First-principles data

HSE06+BSE run on K2Mg2Si2O7 in No. 162 finished: n at 589 nm including e–h interaction = 1.766
SCAN run on A15 V3Pd finished: theoretical band gap E_g = 0.00 eV; vs experimental value: band gap = 0 eV (A15, a metal, no gap)
LDA run on ordered Mg0.75Zn0.25O in No. 123, uniaxial strain ε = -1.5% along [100] finished: total energy per atom referenced to zero strain = 2.161 meV/atom, σ_uniaxial (tensile > 0) = -4.795 GPa
mBEEF run on ScHfIrCu in No. 216 finished: average volume per atom = 16.7 A^3/atom
r²SCAN run on Pd3Cu in No. 139 finished: average Fermi velocity = 2.444 10⁵ m/s, directionally averaged bare plasma frequency = 5.060 eV, in-plane Drude plasma frequency = 5.442 eV, ħω_p,c = 4.191 eV, ⟨ρλ⟩ (orientational average) = 7.675 10⁻¹⁶ Ω m², product of resistivity and electron mean free path in the ab plane = 6.982 10⁻¹⁶ Ω m²
r²SCAN run on Mg2PbS3 in No. 164 (remark: without LO-TO splitting) finished: maximum zone-center phonon frequency (no LO-TO splitting) = 350 cm-1
r²SCAN run on Co4In3Ge in No. 47 finished: theoretical band gap E_g = 0.00 eV
mTASK run on Li2SnO3 in Cmc21 finished: electron effective mass = 0.65 m₀
AM05 run on PtNiCu6 in No. 123 finished: electronic density of states near the Fermi level (within about 0.2 eV) = 0.526 states/eV per atom
PET-OMAD-S (machine-learned potential) run on beta-SrBr2 in Fm-3m finished: G_VRH = 10.82 GPa, modulus of elasticity (Hill average) = 29.01 GPa, second-order elastic constant C11 = 44.09 GPa, second-order elastic constant C12 = 31.94 GPa, second-order elastic constant C13 = 14.86 GPa, second-order elastic constant C33 = 61.24 GPa
r²SCAN run on AlB2N3 in No. 115, +0.5% isotropic strain within the (001) plane finished: total energy per atom referenced to zero strain = 0.612 meV/atom, ⟨σ_∥⟩ (tension positive) = 3.204 GPa
LDA run on Bi3AsO4F4 in No. 1 (remark: doubtful: it includes the strain energy of another functional's geometry) finished: enthalpy of formation = -1.94 eV atom⁻¹
MS0 run on SrPdCu4 in No. 216 finished: electronic density of states near the Fermi level (within about 0.2 eV) = 0.221 states/eV per atom
r²SCAN run on B2 RuAl in No. 221 finished: average volume per atom = 13.3 A^3/atom; vs experimental value: volume = 13.39 Å³/atom (diffraction)
PBEsol+D3 run on ordered Li3Sb0.25As0.75 in No. 221 finished: harmonic mean of the directional hole effective masses = 0.318 m₀, ΔE_mix vs. Fm-3m Li3Sb and Fm-3m Li3As = 8.772 meV/atom
r²SCAN run on NaLiZnSeS in No. 8 finished: static dielectric constant ε_0 = 9.5
r²SCAN run on InAgZn in No. 187 finished: average volume per atom = 19.3 A^3/atom
LAK run on Sr2MgSe3 in No. 71 finished: strong-absorption edge at α = 10 × 10⁴ cm⁻¹ = 3.864 eV, reflectivity at 589 nm = 16.40 %, real refractive index (589 nm) = 2.361, optical extinction coefficient at a wavelength of 589 nm = 0.000, real refractive index (193 nm) = 2.562, optical extinction coefficient at a wavelength of 193 nm = 1.613
r²SCAN-L run on Ti4GaC2Se in No. 187 finished: average volume per atom = 13.6 A^3/atom
HSE06 run on HfSnSi2CGe3 in No. 8 finished: theoretical band gap E_g = 0.00 eV
GGA-PBEsol run on Hf2Al in No. 194 finished: average volume per atom = 19.3 A^3/atom
r²SCAN run on Rb2MgZn2Se4 in No. 12 finished: average volume per atom = 26.6 A^3/atom
HSEsol+SOC run on YCu3P in No. 107 finished: average volume per atom = 15.0 A^3/atom
HSE06 run on ordered MgP0.5Sb1.5 in No. 36 finished: electron effective mass = 0.42 m₀
PET-OMat-S (machine-learned potential) run on Pd5Mg in No. 65 finished: lowest zone-centre optic mode frequency (negative when imaginary) = 113.0 cm-1
GGA-PBEsol run on Li2AgPS4 in No. 121 finished: lowest zone-centre optic mode frequency (negative when imaginary) = 50.02 cm-1, ε_∞ (isotropic average) = 5.619, orientationally averaged refractive index in the long-wavelength limit = 2.370, double refraction (n_e − n_o) = -0.231
r²SCAN+rVV10 run on ordered SnS0.2Se0.8 in No. 12 finished: average volume per atom = 26.2 A^3/atom
LDA run on ScCu2YO4 in No. 164 (remark: doubtful) finished: harmonic mean of the directional hole effective masses = 1.766 m₀
HISS run on TaGe2 in No. 139 finished: average volume per atom = 15.8 A^3/atom; vs experimental value: TaGe2 (P6222): volume = 15.79 Å³/atom (diffraction)
LDA run on BaTe in No. 194 finished: theoretical band gap E_g = 1.26 eV
GGA-PBEsol run on ordered AlSi0.25Ge0.75P in No. 8, +1% isotropic strain within the (001) plane finished: average volume per atom = 21.4 A^3/atom
GGA-PBEsol run on AuAlTe2 in I-42d (remark: doubtful: the gap is so narrow that the bands may be inverted) finished: electron effective mass = 0.03 m₀